Task: estimate the optB86b-vdW result for AlRu₃IrTa₃ (space group I4mm) (remark: doubtful: it includes the strain energy of another functional's geometry).
Answer: formation energy -0.49 eV/atom

Task: estimate the HSE06 result for a neutral B vacancy in HfRh3B (space group Pm-3m) (35-atom cell) (remark: doubtful: the moment doesn't fit the electron count, so bands are partly filled on this k-mesh).
Answer: theoretical gap between filled and empty levels 0.000 eV, net spin moment of the cell 1.75 μB and largest spin moment on one atom 0.137 μB

Q: What does r2SCAN+D3(BJ)-ATM give for ζ-V₄C₃?
A: The volume is 9.6 Å³/atom.

Task: estimate the r2SCAN-L result for GaB3P4 (space group Amm2).
Answer: volume 14.5 Å³/atom

Q: What does WC give for a bismuth substitutional on niobium (BiNb) in Heusler AlRu₂Nb (doped with 25% bismuth)?
A: The density of states within about 0.4 eV of the Fermi level is 0.160 states/eV per atom.

Task: estimate the LDA result for CuSiO₃ (space group Pmma) (remark: not the ground state; doubtful).
Answer: theoretical widest gap near the Fermi level 1.740 eV
When CuSiO3 (dehydrated dioptase, R-3) is measured, the band gap is 3.52 eV (powder, 300 K, UV-VIS reflectance).

Q: What does optPBE-vdW give for the GaNiTa (11-20) surface (space group P-6m2) (thickness t = 4.1 Å)?
A: The work function is 4.63 eV.

Q: What does OFR2 give for SnTaVS6 (space group Cm)?
A: The theoretical band gap is 0.00 eV.